Computed values

MnCoFe4O8 (space group F-43m) / DFT (PBEsol) / magnetic moment: 0.86 μB/atom [measured: Co0.5Mn0.5Fe2O4 (Fd-3m): saturation moment per atom 0.53 μB (nanostructure, 4.2 K, VSM to 12 T)]
La₃Si₂ (space group #127), indium-for-silicon substitution, 1 in 12 / r2SCAN meta-GGA / density of states within about 0.4 eV of the Fermi level: 0.900 states/eV per atom
(101̄0)-oriented MgPtScSi surface (space group #186), 7.5 Å film / DFT (PBEsol) / mean distance to the nearest neighbour: 2.567 Å / distance between the film's outermost nuclei: 6.355 Å / shortest distance between two atoms: 2.347 Å
GeSi7 (space group Pm), P substituting for Si (site 7 of 7), 1 in 28 / DFT (PBEsol) (remark: doubtful: it includes the strain energy of another functional's geometry) / substitution energy: 0.21 eV
N₃NbTiV (space group #5) / r2SCAN meta-GGA / lattice constant a: 5.208 Å / lattice constant b: 9.104 Å / lattice constant c: 2.998 Å / density: 6.676 g/cm³ / mean distance to the nearest neighbour: 2.089 Å / mean distance from Nb to its 6 nearest neighbours: 2.171 Å
ordered NaTa₀.₅Nb₀.₅O₃ (space group #146) / MACE-MPA-0 (machine-learned potential) / bulk modulus: 111 GPa
AuBe (space group P213) / DFT-LDA / density of states within about 0.2 eV of the Fermi level: 0.255 states/eV per atom
CuAu-ordered Al₀.₅Ga₀.₅As (space group #115) / HSE06 hybrid DFT / theoretical band gap: 1.86 eV
NbS₄Se₄TiW₂ (space group #187), antimony-for-selenium substitution (site 1 of 2), 25% Sb / PBE+D3(BJ) / lattice constant a: 3.268 Å / lattice constant c: 24.95 Å / mean distance from the doped site to its 3 nearest neighbours: 2.905 Å / change in volume per atom: 0.552 %
(001)-oriented HfO₄Sn surface (space group #14), 8.0 Å film / r2SCAN meta-GGA / surface energy: 1.66 J/m2
CdI2-type PtSe₂, 2D form, 2 layers / MS2 / electron affinity: 4.61 eV
hcp Ru (space group P63/mmc), Au substituting for Ru, 2.78% Au / DFT (PBEsol) / lattice constant a: 2.695 Å / lattice constant c: 4.263 Å / mean distance from the doped site to its 12 nearest neighbours: 2.715 Å / change in volume per atom: 0.630 %
Ca₃CoO₆Ti (space group #167) / rigid-ion Morse (force field) / bulk modulus: 113 GPa
(100)-oriented SiTi surface (space group #65), 9.1 Å film / PET-OMat-S (machine-learned potential) / surface energy: 1.49 J/m2
Ag4Br3Cl (space group Pm-3m) / DFT (PBE) / shear modulus (Hill average): 8.32 GPa / Young's modulus (Hill average): 23.32 GPa / energy of mixing from AgBr and AgCl in the Fm-3m structure: 3.178 meV/atom / Poisson's ratio (Hill average): 0.402 / longitudinal speed of sound in a polycrystal: 2.895 km/s / transverse speed of sound in a polycrystal: 1.171 km/s
ordered TiSi₀.₅Ge₀.₅ (space group #12) / PET-OMAD-S (machine-learned potential) / lowest optical phonon at the zone centre (negative if imaginary): 76.17 cm⁻¹
ordered GeSe₀.₅Te₀.₅ (space group #11), 2D form, 2 layers / revTPSS (remark: doubtful: the cells may differ in a second way, such as a distortion that only some of them made, so their differences needn't come from the stated change) / electron affinity: 3.84 eV
InAl3O6 (space group Cm) / MACE-MPA-0 (machine-learned potential) / volume: 10.9 Å³/atom
ordered ZnSi₀.₅Ge₀.₅N₂ (space group #7) / DFT (PBEsol) / hole mass (harmonic mean over directions): 1.062 m_e / energy of mixing from ZnGeN2 and ZnSiN2 in the Pna21 structure: 2.417 meV/atom
Fe3NiP2 (space group Pmn21) / r2SCAN meta-GGA / magnetic moment: 0.70 μB/atom
(100)-oriented CoNiPt surface (space group #44), 4.0 Å film / DFT (PBE) / density of states within about 0.2 eV of the Fermi level: 1.306 states/eV per atom / spin polarisation near the Fermi level: -71.19 % / largest spin moment on one atom: 2.048 μB
(001)-oriented Ge₂IrNiPd₂ surface (space group #115), 19.3 Å film / SevenNet-0 (machine-learned potential) / surface energy: 0.95 J/m2
(100)-oriented Al₃CuLa surface (space group #107), 10.6 Å film / r2SCAN meta-GGA / density of states within about 0.2 eV of the Fermi level: 0.460 states/eV per atom
InTe (space group R3m) / PBE+D3(BJ) / volume: 35.2 Å³/atom [measured: InTe (Fm-3m): volume 29.22 Å³/atom (diffraction)]